{"formula": "HfMg", "sg": "P4/nmm", "case": "on the lattice of HfCd", "xc": "PBEsol", "product of resistivity and electron mean free path along the c direction [10⁻¹⁶ Ω m²]": 24.60}
{"formula": "NbW₃MoC₅", "sg": "P3m1, no. 156", "xc": "PBEsol", "atomic volume [Å³/atom]": 10}
{"formula": "ZnPbP2", "sg": "I-42d", "xc": "LDA", "arithmetic mean of the Voigt and Reuss shear moduli [GPa]": 39.95, "polycrystalline Young's modulus (Hill) [GPa]": 101.0, "C11 [GPa]": 105.6, "C12 [GPa]": 54.28, "C13 [GPa]": 53.11, "C33 [GPa]": 108.7}
{"formula": "CsMgAs", "sg": "C2/m", "xc": "PBEsol", "theoretical E_g^dir [eV]": 0.646}
{"formula": "Re₃SnS₆Se₂", "sg": "P3m1, no. 156", "xc": "HSE06+D3(BJ)", "density of electronic states g(E) within roughly 0.4 eV on either side of the Fermi level [states/eV per atom]": 0.420}
{"formula": "ordered AlAs₀.₂Sb₀.₈", "sg": "R3m, no. 160", "xc": "r2SCAN+SOC", "theoretical electronic band gap [eV]": 0.6}
{"formula": "Pt₃SeS₃Te₂", "sg": "P3m1, no. 156", "case": "under biaxial strain of -2.4% in the (0001) plane", "xc": "r²SCAN", "density of electronic states g(E) within roughly 0.2 eV on either side of the Fermi level [states/eV per atom]": 0.224}
{"formula": "bct Si", "sg": "I4/mmm, no. 139", "case": "ε_[001] = -0.75%, uniaxial", "xc": "LDA", "remark": "doubtful: the gap is so narrow that the bands may be crossed or inverted", "theoretical electronic band gap [eV]": 0.1, "experiment": "unstrained Si (diamond cubic, Fd-3m): band gap 1.12 eV (300 K, absorptance spectroscopy with Tauc analysis)"}
{"formula": "H2Hg2O3", "sg": "P-3m1", "xc": "r2SCAN+D3(BJ)", "frequency of the lowest Γ-point optical mode (negative values denote imaginary frequencies) [1/cm]": -187.7}
{"formula": "Ca₂MgAsSb", "sg": "Cmc2₁, no. 36", "case": "under 2 GPa", "xc": "HSE06", "theoretical E_g^dir [eV]": 1.772}
{"formula": "ScTaO4", "sg": "C2/c", "case": "on the lattice of LuTaO4", "xc": "PBEsol", "static ε_r": 42}
{"formula": "WS₂O", "sg": "P6/mmm, no. 191", "xc": "LDA", "formation energy [eV per atom]": -1.1}
{"formula": "NbNi2Mg", "sg": "P4/mmm", "case": "on the lattice of NbNi2In", "xc": "HSE06", "theoretical electronic band gap [eV]": 0.0}
{"formula": "pyrargyrite (Ag₃SbS₃)", "sg": "R3c, no. 161", "xc": "PET-OMAD-S (machine-learned potential)", "formation energy [eV per atom]": -0.1, "experiment": "formation enthalpy -141 kJ/mol, or -0.2088 eV/atom (powder, 298 K, EMF with solid electrolyte)"}
{"formula": "GdIr2Ga2", "sg": "I4/mmm", "case": "+2% uniaxial strain along [001], other dimensions held", "xc": "HSE06", "remark": "without LO-TO splitting", "top zone-centre optical mode [1/cm]": 255}
{"formula": "YScV₂O₈", "sg": "I4̄m2, no. 119", "xc": "PBEsol", "arithmetic mean of the Voigt and Reuss shear moduli [GPa]": 52.08, "polycrystalline Young's modulus (Hill) [GPa]": 139.7, "frequency of the highest optical mode at Γ in the computed cell [1/cm]": 924.9, "ΔH_mix relative to YVO₄ (I41/amd) and ScVO₄ (I41/amd) [meV/atom]": 14.59, "Voigt-Reuss-Hill Poisson ratio ν_VRH": 0.341, "longitudinal wave speed c_L in a polycrystal [km s⁻¹]": 7.294}
{"formula": "Zr2CSn", "sg": "R-3m", "xc": "HSE06", "atomic volume [Å³/atom]": 18}
{"formula": "CoSi", "sg": "Immm", "case": "+1.12% shear strain between [010] and [001]", "xc": "MACE-MPA-0 (machine-learned potential)", "energy relative to the unstrained structure [meV/atom]": 0.525, "shear component of the stress tensor [GPa]": 1.332}
{"formula": "CaZrCo₂", "sg": "P4/mmm, no. 123", "case": "constrained to the CaZrIr₂ lattice", "xc": "HSE12", "theoretical electronic band gap [eV]": 0.0}
{"formula": "chalcopyrite MgSiAs₂", "sg": "I4̄2d, no. 122", "case": "under biaxial strain of +3% in the (001) plane", "xc": "r²SCAN", "energy relative to the unstrained structure [meV/atom]": 9.105, "average in-plane stress (tensile positive) [GPa]": 2.032}
{"formula": "BaZrSb₂O₈", "sg": "P3̄m1, no. 164", "xc": "HSE06", "atomic volume [Å³/atom]": 18}
{"formula": "rock-salt InSe", "case": "+3% axial strain along [001] at fixed cross-section", "xc": "HSE06", "theoretical electronic band gap [eV]": 0.0, "experiment": "unstrained InSe (phase not stated): band gap 1.25 eV"}
{"formula": "ZnIn₂S₂Se₂", "sg": "P1, no. 1", "case": "under 4 GPa", "xc": "HSE06", "atomic volume [Å³/atom]": 24}
{"formula": "4H-SnS₂", "case": "under biaxial strain of +1.5% in the (0001) plane", "xc": "r2SCAN+D3(BJ)", "atomic volume [Å³/atom]": 23}
{"formula": "Mn₂Fe₂PdCo", "sg": "P2/m, no. 10", "xc": "optPBE-vdW", "magnetic moment per atom [μ_B/atom]": 2.2}
{"formula": "Ti₈Fe₂ZnCd", "sg": "I4/mmm, no. 139", "xc": "PBEsol", "atomic volume [Å³/atom]": 15}
{"formula": "CoSnO₂", "sg": "P6₃/mmc, no. 194", "case": "constrained to the CrSnO₂ lattice", "xc": "HSE06", "remark": "without LO-TO splitting", "top zone-centre optical mode [1/cm]": 564}
{"formula": "Mg₂ScPb", "sg": "P4/mmm, no. 123", "xc": "LDA", "frequency of the lowest Γ-point optical mode (negative values denote imaginary frequencies) [1/cm]": 128.8}
{"formula": "PtAgCu", "sg": "I4mm, no. 107", "xc": "PBEsol", "formation energy [eV per atom]": 0.0}
{"formula": "Th₃As₄", "sg": "R3̄m, no. 166", "xc": "PBEsol", "density of electronic states g(E) within roughly 0.2 eV on either side of the Fermi level [states/eV per atom]": 0.348, "arithmetic mean of the Voigt and Reuss shear moduli [GPa]": 17.88, "polycrystalline Young's modulus (Hill) [GPa]": 49.92, "C11 [GPa]": 112.7, "C12 [GPa]": 94.58, "C13 [GPa]": 69.95}
{"formula": "Al₅N₂P₂Sb", "sg": "R3m, no. 160", "case": "ε_[112̄0] = +2.25%, uniaxial", "xc": "PBEsol", "remark": "without LO-TO splitting", "top zone-centre optical mode [1/cm]": 699}
{"formula": "In2Ga2As3Sb", "sg": "P3m1", "case": "at 2 GPa", "xc": "optB88-vdW", "atomic volume [Å³/atom]": 28}